Computed values

Cd2HgSeTe2 [P3m1], (11-20) surface, 6.7 Å film by DFT (PBEsol) => calculated lowest direct band-gap energy E$_{dir}$ 1.149 eV
TaPO5, (100) film, about 10 Å thick (on the ordered crystal's own axes), with S for the outermost O by HSE06@PBE => calculated lowest direct band-gap energy E$_{dir}$ 2.824 eV
monoclinic BiSbSeTe$_2$ [P2$_1$/m, No. 11], 2D form, 1 layer by r²SCAN+rVV10 => calculated lowest direct band-gap energy E$_{dir}$ 1.309 eV
AlSb [F-43m], (110) surface, 6.6 Å film by HSE06@PBE => calculated lowest direct band-gap energy E$_{dir}$ 1.069 eV; vs experimental value: AlSb (F-43m): smallest direct gap 2.22 eV (single crystal, 300 K, p-type, electroreflectance)
NaBiO2 [C2/c], (001) surface, 9.6 Å film by HSE06@PBE => calculated lowest direct band-gap energy E$_{dir}$ 2.999 eV
LiBeAs [P4/nmm], (001) surface, 18.2 Å film by DFT-LDA => calculated lowest direct band-gap energy E$_{dir}$ 1.082 eV
rhombohedral ZnMgSe$_2$ [R3m, No. 160], (11$\bar{2}$0) facet, 10.2 Å film by HSE06 hybrid DFT => calculated lowest direct band-gap energy E$_{dir}$ 3.217 eV
monoclinic As$_2$Te$_3$ (arsenic telluride) [C2/m, No. 12], 2D form, 1 layer by PBE0@PBE => calculated lowest direct band-gap energy E$_{dir}$ 1.835 eV; vs experimental value: bulk As2Te3 (monoclinic, C2/m): band gap 1.0 eV (0 K)
orthorhombic SnSi$_2$Ge$_3$ [Imm2, No. 44], (010) facet, 18.2 Å film, hydrogen-capped by DFT (PBEsol) => calculated lowest direct band-gap energy E$_{dir}$ 0.428 eV
trigonal GaIn$_2$P$_3$ [P3m1, No. 156] by r2SCAN meta-GGA => calculated lowest direct band-gap energy E$_{dir}$ 0.949 eV
trigonal ZnCdSSe [P3m1, No. 156] by PBE0@PBE => calculated lowest direct band-gap energy E$_{dir}$ 2.714 eV; vs experimental value: Cd0.5Zn0.5S0.5Se0.5 (wurtzite, P63mc): band gap 2.43 eV (film, 300 K, optical transmission)
monoclinic GaIn$_3$Se$_4$ [Pm, No. 6], 2D form, 1 layer by PBE0@PBE => calculated lowest direct band-gap energy E$_{dir}$ 3.079 eV
Cd$_2$As$_2$O$_7$ (cadmium pyroarsenate), (110)-oriented film, about 11 Å thick, with S for the outermost O by DFT (PBEsol) => calculated lowest direct band-gap energy E$_{dir}$ 1.952 eV
HgZnSe2 [P3m1], (11-20) surface, 4.1 Å film by DFT (PBE) => calculated lowest direct band-gap energy E$_{dir}$ 2.385 eV
t-tellurium, (0001) facet, 6.0 Å film by HSE06 hybrid DFT (remark: doubtful) => calculated lowest direct band-gap energy E$_{dir}$ 1.446 eV; vs experimental value: bulk Te (P3121): band gap 0.32 eV (298 K)
monoclinic SnZrS$_4$ [P2/m, No. 10], 2D form, 1 layer by HSE06 hybrid DFT => calculated lowest direct band-gap energy E$_{dir}$ 1.837 eV
cubic Cs$_2$PtI$_6$ (cesium platinum iodide) [Fm$\bar{3}$m, No. 225], (111) facet, 13.0 Å film by HSE06@PBE => calculated lowest direct band-gap energy E$_{dir}$ 1.562 eV; vs experimental value: bulk Cs2PtI6 (Fm-3m): band gap 1.3 eV (powder, experimental gap)
orthorhombic CsSrCl$_3$ (cesium strontium chloride) [Cmcm, No. 63], (110) facet, 4.1 Å film by PBE+D3 => calculated lowest direct band-gap energy E$_{dir}$ 4.532 eV
layered hexagonal aluminum nitride, (11$\bar{2}$0) facet, 6.6 Å film by r²SCAN+D3(BJ) => calculated lowest direct band-gap energy E$_{dir}$ 2.617 eV; vs experimental value: AlN (F-43m): smallest direct gap 5.93 eV (film, spectroscopic ellipsometry)
trigonal B$_2$NP [P3m1, No. 156] by HSE06@PBE => calculated lowest direct band-gap energy E$_{dir}$ 1.803 eV
monoclinic BiBr$_3$ (bismuth bromide) [C2/m, No. 12], 2D form, 2 layers by HSE06@PBE => calculated lowest direct band-gap energy E$_{dir}$ 3.654 eV
orthorhombic Ta$_2$O$_5$ (tantalum pentoxide) [Cmmm, No. 65], (010) facet, 19.5 Å film by DFT (PBEsol) => calculated lowest direct band-gap energy E$_{dir}$ 1.889 eV; vs experimental value: bulk Ta2O5 (Amm2): band gap 4.0 eV (powder, diffuse reflectance)
ZrTiO4 [Pc], (010) surface, 9.9 Å film by DFT (PBEsol) => calculated lowest direct band-gap energy E$_{dir}$ 3.688 eV; vs experimental value: bulk ZrTiO4 (alloy, Pbcn): band gap 3.65 eV (diffuse reflectance at room temperature)
NaCl-type cesium iodide by DFT-LDA => calculated lowest direct band-gap energy E$_{dir}$ 3.923 eV; vs experimental value: CsI (Pm-3m): band gap 6.2 eV
trigonal Ga$_2$InAsSb$_2$ [P3m1, No. 156], (11$\bar{2}$0) facet, 4.3 Å film by PBE+D4 => calculated lowest direct band-gap energy E$_{dir}$ 1.425 eV
ZrO2 [P42/nmc], (100) surface, 3.6 Å film by HSE06@PBE => calculated lowest direct band-gap energy E$_{dir}$ 5.489 eV; vs experimental value: ZrO2 (tetragonal, P42/nmc): smallest direct gap 5.87 eV (film, nanostructure, 5 nm layers in Al2O3 nanolaminate, Al2O3 absorption subtracted, optical transmission and reflection)
rhombohedral Bi2Se3 [R-3m], sheet, 3 layers by PBE+rVV10L => calculated lowest direct band-gap energy E$_{dir}$ 0.370 eV; vs experimental value: Bi2Se3 (tetradymite-type layered, R-3m): optical gap 0.52 eV (few layers, film, 6 layers, optical absorption)
SiO2 [Cc] by HSE06@PBE => calculated lowest direct band-gap energy E$_{dir}$ 7.362 eV; vs experimental value: SiO2 (P42/mnm): optical gap 8.75 eV (single crystal, 290 K, optical absorption threshold)
orthorhombic PbO (lead(II) oxide) [Pmn2$_1$, No. 31] by HSE06@PBE => calculated lowest direct band-gap energy E$_{dir}$ 2.708 eV; vs experimental value: PbO (P4/nmm): smallest direct gap 2.84 eV (300 K, optical absorption)
ZrGeO$_4$ (zirconium germanate), (001)-oriented film, about 11 Å thick by HSE06@PBE => calculated lowest direct band-gap energy E$_{dir}$ 5.618 eV
wurtzite zinc telluride [P6$_3$mc, No. 186], (11$\bar{2}$0) facet, 10.9 Å film by DFT (PBEsol) => calculated lowest direct band-gap energy E$_{dir}$ 1.787 eV; vs experimental value: ZnTe (P63mc): optical gap 3.13 eV (nanostructure, 1.5 nm, (11-20) face, UV-Vis absorption)
2H-tungsten ditelluride [P6$_3$/mmc, No. 194] by HSE06@PBE => calculated lowest direct band-gap energy E$_{dir}$ 1.507 eV